Calculated properties

Q: What does GGA-PBE give for Hf2ZrMoO8 (Amm2)?
A: The direction-averaged hole mass mh (harmonic mean) is 1.724 m0.

Q: What does DFT-LDA give for BaSrF4 (P4/nmm) (+1% biaxial strain in the (001) plane)?
A: The calculated direct gap Eg,dir is 6.747 eV.

Q: What does r²SCAN give for orthorhombic MgGeN2 (Pna21) (+1% biaxial strain in the (100) plane)?
A: The calculated direct gap Eg,dir is 3.484 eV.
In the lab, MgGeN2 (Pna21) shows a band gap of 4.28 eV (film, optical transmittance).

Task: estimate the HSE result for LiCuCl2 (P4/mmm).
Answer: calculated energy gap 2.47 eV

Q: What does DFT-LDA give for Bi2MnFeO6 (R3) ((0001) biaxial strain, ε = +3%)?
A: The magnetic moment per atom is 0.70 μB/atom.

Q: What does r²SCAN+rVV10 give for GaBNP (P3m1) (with the lattice vectors of AlBNP)?
A: The density of states within about 0.2 eV of the Fermi energy is 0.193 states/eV per atom.

Q: What does PET-MAD-S 1.6 (machine-learned potential) give for TaSi7C8 (R3m) (+2.4% [0001] uniaxial strain)?
A: The mean atomic volume is 11.0 Å³/atom.

Task: estimate the GGA-PBE result for SnHf3O8 (Cmmm).
Answer: electron band mass 0.51 m0

Q: What does GGA-PBEsol give for ordered CsPbI1.5Br1.5 (Pmm2)?
A: The enthalpy of formation is -1.28 eV/atom.

Task: estimate the GGA-PBE result for SnGe2Se3 (Immm).
Answer: enthalpy of formation -0.28 eV/atom

Q: What does PBE0 give for Cu3AsS3 (R3c)?
A: The calculated direct gap Eg,dir is 3.103 eV.
Experiment gives Cu3AsS3 (I-43m) a band gap of 1.0 eV (approximate).

Task: estimate the GGA-PBE result for monoclinic Nb6C5 (C2/m).
Answer: enthalpy of formation -0.71 eV/atom